formula & space group & case & expt. & method & remark & result \\
\hline
In4GaAs5 & I-4m2 & - & - & DFT-HSE06 & - & unit-cell edge length a 4.258 Å; c lattice constant 30.16 Å; mass density 5.489 g/cc; ⟨d$_{NN}$⟩ 2.597 Å; minimum distance between any two atoms 2.514 Å \\
CdSiP$_{2}$ chalcopyrite & - & bromine substituting for phosphorus (Br$_{P}$), 1 out of 16 & - & DFT-HSE06 & - & unit-cell edge length a 5.692 Å; c lattice constant 10.71 Å; ⟨d⟩ from the doped site to its 4 NNs 2.747 Å; lattice volume change on a per-atom basis 1.955 % \\
Ta4CoSi & P4/mcc & - & a = 6.178, c = 4.984 Å (polycrystal, 300 K, powder X-ray Rietveld) & DFT-r2SCAN & - & unit-cell edge length a 6.170 Å; c lattice constant 4.972 Å \\
monoclinic AgPd$_{6}$Mn$_{2}$ & No. 12 & - & - & DFT-r2SCAN & not the ground state & unit-cell edge length a 8.620 Å; cell length b 4.005 Å; c lattice constant 8.260 Å; mass density 10.39 g/cc; ⟨d$_{NN}$⟩ 2.727 Å; conventional unit cell angle β 106.3 deg \\
monoclinic Zr$_{2}$S$_{3}$ & No. 12 & - & Zr2S3 (phase not stated): density 4.29 g/cm³ & DFT-r2SCAN & - & unit-cell edge length a 6.291 Å; cell length b 10.90 Å; c lattice constant 6.345 Å; mass density 4.508 g/cc; ⟨d$_{NN}$⟩ 2.543 Å; conventional unit cell angle β 109.3 deg \\
monoclinic PtRh$_{2}$YB & No. 10 & lanthanum substituting for yttrium (La$_{Y}$), 1 out of 6 & - & DFT-r2SCAN & - & unit-cell edge length a 4.203 Å; cell length b 4.234 Å; c lattice constant 4.234 Å; ⟨d⟩ from the doped site to its 12 NNs 3.037 Å; lattice volume change on a per-atom basis 1.099 % \\
tetragonal Ta$_{2}$Si & No. 140 & molybdenum substituting for tantalum (Mo$_{Ta}$), 1 out of 16 & - & DFT-r2SCAN & - & unit-cell edge length a 6.152 Å; c lattice constant 5.048 Å; ⟨d⟩ from the doped site to its 15 NNs 3.004 Å; lattice volume change on a per-atom basis -0.571 % \\
stannite-type SnZnCu$_{2}$Se$_{4}$ & - & scandium substituting for copper (Sc$_{Cu}$), 1 out of 10 & - & DFT-r2SCAN & - & unit-cell edge length a 5.748 Å; c lattice constant 11.52 Å; ⟨d⟩ from the doped site to its 4 NNs 2.582 Å; lattice volume change on a per-atom basis 2.950 % \\
K2PdTe2 & Immm & - & - & DFT-r2SCAN & - & unit-cell edge length a 4.017 Å; cell length b 7.940 Å; c lattice constant 10.29 Å; mass density 4.452 g/cc; ⟨d$_{NN}$⟩ 3.014 Å; minimum distance between any two atoms 2.666 Å \\
InBi & P4/nmm & - & a = 5.015, c = 4.78 Å & DFT-PBEsol & - & unit-cell edge length a 4.892 Å; c lattice constant 4.882 Å \\
hexagonal SnTi$_{17}$ & No. 191 & near configuration & - & DFT-r2SCAN & - & unit-cell edge length a 9.170 Å; c lattice constant 8.475 Å; minimum Sn–Sn separation 2.959 Å \\
δ-GaSe & No. 186 & lead substituting for gallium (Pb$_{Ga}$) (site 2 of 4), 1 out of 24 & - & r2SCAN+D3(BJ) & - & unit-cell edge length a 3.782 Å; c lattice constant 32.22 Å; ⟨d⟩ from the doped site to its 4 NNs 2.777 Å; lattice volume change on a per-atom basis 1.563 % \\
tetragonal Ti$_{2}$HfScSb$_{2}$ & No. 107 & molybdenum substituting for titanium (Mo$_{Ti}$), 1 out of 10 & - & DFT-r2SCAN & - & unit-cell edge length a 3.998 Å; c lattice constant 15.31 Å; ⟨d⟩ from the doped site to its 8 NNs 2.811 Å; lattice volume change on a per-atom basis -0.381 % \\
tetragonal Ir$_{2}$Y$_{5}$Sb & No. 140 & lanthanum substituting for yttrium (La$_{Y}$) (3-fold site), 5% La-doped & - & DFT-r2SCAN & - & unit-cell edge length a 7.796 Å; c lattice constant 13.45 Å; ⟨d⟩ from the doped site to its 3 NNs 2.960 Å; lattice volume change on a per-atom basis 0.731 % \\
tetragonal NiSi$_{2}$ & No. 139 & aluminum substituting for nickel (Al$_{Ni}$), -0.75% biaxial strain in the (001) plane, 1/8 doping & - & DFT-PBEsol & - & unit-cell edge length a 3.783 Å; c lattice constant 5.630 Å; ⟨d⟩ from the doped site to its 8 NNs 2.460 Å; lattice volume change on a per-atom basis 3.358 % \\
M-type TaLuO$_{4}$ & No. 15 & - & - & DFT-HSE06 & - & unit-cell edge length a 6.912 Å; cell length b 10.86 Å; c lattice constant 5.022 Å; conventional unit cell angle β 130.8 deg \\